First-principles data

Task: estimate the PBEsol result for a substitutional Mg impurity at the Cu site in SrLaCuTe₃ in Cmcm (1 in 6).
Answer: substitutional energy -0.44 eV

Task: estimate the HISS result for a neutral Rh vacancy in CaRh3O4 in Pm-3n (32-atom cell) (remark: doubtful: the average over energy may be far from the value at the Fermi level itself, and can even change the other way).
Answer: density of states within about 0.4 eV of the Fermi energy 0.395 states/eV per atom

Q: What does r²SCAN+D3(BJ) give for a substitutional P impurity at the S site (next to 3 Pt) in Sn₂Pt₃S₂Se₈ in P3m1 (1 in 6)?
A: The cell parameter a is 3.736 Å, the cell parameter along the c axis is 27.64 Å, the average distance from the impurity site to the 3 nearest atoms is 2.406 Å and the ΔV_atom/V_atom is -0.655 %.

Task: estimate the PBEsol+DMFT result for the (001) face of K2NiF4-type potassium tetrafluorocobaltate(II) (13.0 Å film).
Answer: largest local d moment surviving at long times in the paramagnet 2.923 μ_B and largest instantaneous d-shell magnetic moment 2.936 μ_B

Task: estimate the r²SCAN result for a neutral Ge vacancy (site 4 of 6) in Ge₁₁C in C2 (24-atom cell, Ge-rich).
Answer: formation enthalpy 1.64 eV

Task: estimate the HSE06 result for a substitutional Hf impurity at the Sc site (10-fold site) in Sc₃Pd₂ in R3̄ (1 in 18).
Answer: substitutional energy 0.61 eV

Task: estimate the PBEsol result for RbHgF₂Br in P2₁/m.
Answer: calculated band gap E_g 2.51 eV

Q: What does MVS give for Ca4PdAg in P4/mmm?
A: The density of states within about 0.4 eV of the Fermi energy is 0.545 states/eV per atom.

Q: What does PBEsol+D3(BJ) give for Sb₃As₅Te₆ in Pm?
A: The calculated band gap E_g is 0.00 eV.

Q: What does HISS give for the (100) surface of Pt5Sn in C2/m (4.2 Å film)?
A: The density of states within about 0.2 eV of the Fermi energy is 0.566 states/eV per atom.

Q: What does PBEsol give for BaWN₃(010) in C2/m (7.7 Å film)?
A: The E_surf is 0.73 J/m2.

Q: What does r²SCAN+rVV10 give for a substitutional Sb impurity at the Sn site (site 2 of 2) in NbMoSn₂S₈ in Pmm2 (1 in 4)?
A: The density of states within about 0.4 eV of the Fermi energy is 0.328 states/eV per atom.

Q: What does SevenNet-0 (machine-learned potential) give for Li2ZnHfS4 in P-42m?
A: The B_0 is 39 GPa.

Experiment gives PbCl2 (Pnma) a band gap of 4.88 eV (orthorhombic, 298 K).
Task: estimate the DD-r²SCANH result for cotunnite (lead(II) chloride) in Pnma.
Answer: calculated maximum bandgap in the neighbourhood of the Fermi energy 5.643 eV and calculated E_LUMO − E_HOMO 5.643 eV

Task: estimate the r²SCAN result for FeIrPt₆(100) in I4/mmm (7.7 Å film).
Answer: calculated band gap E_g 0.00 eV

Q: What does BEEF-vdW give for Mg₁₁AuZn₂Ga₂ in P1 (middle pair) (remark: doubtful: it includes the strain energy of another functional's geometry)?
A: The energy change ΔE on forming the pair from isolated defects is -0.105 eV.

Q: What does mBEEF give for W substituting for Mg in bridgmanite (MgSiO3) in Pnma (1 in 8)?
A: The total spin moment per cell is 1.999 μ_B and the maximum spin magnetic moment on a single atom is 1.573 μ_B.

Q: What does PET-OMat-S (machine-learned potential) give for a neutral Co vacancy in Ti₄CoBi₂ in C2/c (28-atom cell, from the pure elements)?
A: The formation enthalpy is 3.04 eV.

Q: What does r²SCAN give for a neutral Ca interstitial in BaCa3Se4 in P63/mmc (48-atom cell)?
A: The largest displacement of a host atom is 0.535 Å.

Q: What does PBEsol give for Au₃SnBi₃(101̄1) in R3̄ (13.6 Å film)?
A: The E_surf is 0.37 J/m2.

When SrTa2O6 (Pnma) is measured, the volume is 13.12 Å³/atom (diffraction).
Task: estimate the HSE06 result for strontium metatantalate (SrTa₂O₆) in P3̄1m.
Answer: average volume per atom 14.5 Å3/atom

Q: What does r²SCAN give for a substitutional O impurity at the As site (site 1 of 7) in In₃Al₄As₇ in Cm (1 in 21) (remark: doubtful: a label or description may not fit the structure that was computed)?
A: The average distance from the impurity site to the 4 nearest atoms is 2.289 Å.

Task: estimate the PBEsol result for a substitutional Ga impurity at the Ge site in NaCl-type ThGe (1 in 16).
Answer: density of states within about 0.4 eV of the Fermi energy 0.446 states/eV per atom

Task: estimate the r²SCAN result for a substitutional Ge impurity at the Ga site in Ba₃Zn₄Ga₂ in C2/m (25% Ge) (remark: doubtful: the k-mesh, or the interpolation on it, may be too coarse).
Answer: cell parameter a 12.57 Å, cell parameter along the b axis 4.435 Å, cell parameter along the c axis 9.232 Å and average distance from the impurity site to the 3 nearest atoms 2.523 Å